Calculations on orthorhombic ruthenium ditelluride with GGA-PBE yield a min. optical phonon freq. at Γ (imag. as negative) of 99.96 cm-1. With HSE06 hybrid DFT, we obtain for ordered Sn$_{0.25}$Si$_{0.75}$O$_2$ [P3] a calculated energy band gap of 5.15 eV. With GGA-PBE, we obtain for TiMoC [I$\bar{4}$m2] (-0.5% biaxial strain in the (001) plane) an ε$_⊥$ (normal to the (001) plane) of 0.455 %. Calculations on RuIr [P-3m1] with GGA-PBE yield a volume per atom of 14.2 A^3/atom. With AM05, we obtain for TiIn [Pm$\bar{3}$m] (remark: doubtful) an electronic density of states near the Fermi level (within about 0.2 eV) of 1.507 states/eV per atom and a maximum site-projected spin moment of 0.000 μB. With r2SCAN+rVV10, we obtain for TaMo$_3$S$_8$ [Pmm2] (remark: doubtful) an electronic density of states near the Fermi level (within about 0.4 eV) of 0.210 states/eV per atom. Calculations on beta-disodium disulfide (+0.5% biaxial strain in the (0001) plane) with HSE06@PBE yield a calculated energy band gap of 2.38 eV. Calculations on rhombohedral barium metatitanate [R3m] with RPBE yield a volume per atom of 14.1 A^3/atom. When it is measured, the volume is 12.84 Å³/atom (diffraction). With DFT-LDA, we obtain for 1T-lithium titanium disulfide a calculated density of 3.329 g cm⁻³, a mean nearest-neighbour (NN) spacing of 2.444 angstrom, a unit-cell parameter a of 3.354 angstrom, a length of lattice vector c of 6.091 angstrom and a mean distance d$_{avg}$ of the 6 nearest atoms from the Ti site of 2.425 angstrom. Experimentally, it has a = 3.455, c = 6.195 Å. Calculations on gallium mononitride (GaN) [P6$_3$/mmc] with GGA-PBE (remark: doubtful: it includes the strain energy of another functional's geometry) yield a heat of formation of 0.16 eV/atom. When GaN (P63mc) is measured, the formation enthalpy is -160 kJ/mol, or -0.85 eV/atom. With rigid-ion Morse (force field), we obtain for silicon(IV) oxide (SiO$_2$) [I4/mmm] (at 6 GPa) a volume per atom of 16.8 A^3/atom. Experimentally, SiO2 (P3121) at ambient pressure has a volume of 12.62 Å³/atom (diffraction). Calculations on Pb2HfSnO6 [P4mm] (+0.5% biaxial strain in the (001) plane) with PET-OMAD-S (machine-learned potential) yield a strain energy E$_s$ of 0.545 meV/atom and an average in-plane stress (tensile positive) of 1.254 GPa. With GGA-PBEsol, we obtain for SnGe3 [P3m1] (+1.6% biaxial strain in the (0001) plane) a calculated energy band gap of 0.00 eV. Calculations on ScBN$_2$ [Pmm2] (on the lattice of AlBN2) with LAK yield an electronic density of states near the Fermi level (within about 0.2 eV) of 0.127 states/eV per atom. With PET-OMat-S (machine-learned potential), we obtain for Cd$_3$PBi [Cmme] a volume per atom of 27.8 A^3/atom. Calculations on wurtzite CdS [P63mc] with GGA-PBE yield a volume per atom of 26.1 A^3/atom. As measured, CdS (P63mc) has a volume of 25.12 Å³/atom (diffraction). Calculations on Pb$_2$HfTaO$_6$ [P4/mmm] with MACE-MPA-0 (machine-learned potential) yield a volume per atom of 14.0 A^3/atom. Calculations on elpasolite caesium silver antimony chloride (-1% biaxial strain in the (110) plane) with GGA-PBEsol yield a volume per atom of 29.2 A^3/atom. Experiment gives unstrained Cs2AgSbCl6 (Fm-3m) a volume of 30.32 Å³/atom (213 K, diffraction). With GGA-PBEsol, we obtain for copper indium ditelluride (CuInTe$_2$) [R3m] (-1.6% biaxial strain in the (0001) plane) an electronic density of states near the Fermi level (within about 0.2 eV) of 0.144 states/eV per atom, a strain energy E$_s$ of 5.196 meV/atom, an average in-plane stress (tensile positive) of -1.675 GPa and a ⟨v$_F$⟩ of 4.289 10⁵ m/s. With PET-OMat-S (machine-learned potential), we obtain for trigonal Se [P3221] (remark: without LO-TO splitting) a highest Γ-point phonon frequency of 227 cm-1. As measured, Se (P3221) has a highest zone-centre phonon of 237 cm⁻¹ (Raman-active A1 mode). Calculations on SnGeSe2 [Pmc21] (+2% uniaxial strain along [100], other dimensions held) with rev-vdW-DF2 yield a mean nearest-neighbour (NN) spacing of 2.645 angstrom, a minimum first-shell distance around Sn of 2.820 angstrom and a longest Sn bond length in the first coordination shell of 2.829 angstrom. With PET-OMat-S (machine-learned potential), we obtain for IrCoGeSi [P2$_1$] (-1% uniaxial strain along [001]) a volume per atom of 13.3 A^3/atom. Calculations on Ta2W3N5 [P-6m2] (+0.8% biaxial strain in the (0001) plane) with GGA-PBE yield a volume per atom of 10.7 A^3/atom. Calculations on trizinc diarsenide (Zn$_3$As$_2$) [Pn$\bar{3}$m] (at 4 GPa) with GGA-PBE (remark: doubtful) yield an electronic density of states near the Fermi level (within about 0.2 eV) of 0.163 states/eV per atom. With AM05, we obtain for vanadium(IV) carbide (VC) [Fm$\bar{3}$m] (on the lattice of TiC) (remark: without LO-TO splitting) a highest Γ-point phonon frequency of 434 cm-1. Calculations on InGaS2 [Pmn21] with PET-MAD-S 1.6 (machine-learned potential) (remark: doubtful: it relaxed to a cell whose proportions differ from the given one's by over 8%) yield a volume per atom of 23.2 A^3/atom. Calculations on an isolated sheet of HfVSe$_2$Te$_2$ with GGA-PBE yield a total magnetic moment per atom of 0.24 μ_B/atom. Calculations on vanadium(IV) oxide(R) with GGA-PBEsol yield a heat of formation of -2.46 eV/atom. Experimentally, it has a formation enthalpy of -713 kJ/mol (tetragonal). With GGA-PBEsol, we obtain for spinel MgGa2O4 [Fd-3m] a ΔE (vs. R3m phase) of -17.10 meV/atom. With HSE06@PBE, we obtain for SbAlO$_3$ [P4mm] (at 0.5 GPa) a calculated minimum direct band gap of 2.971 eV. With MACE-MPA-0 (machine-learned potential), we obtain for CoAuAl3 [P3m1] (-1% uniaxial strain along [0001]) a volume per atom of 15.3 A^3/atom. Calculations on Pb4SSeTe2 [R3m] with B3LYP yield a calculated minimum direct band gap of 2.199 eV.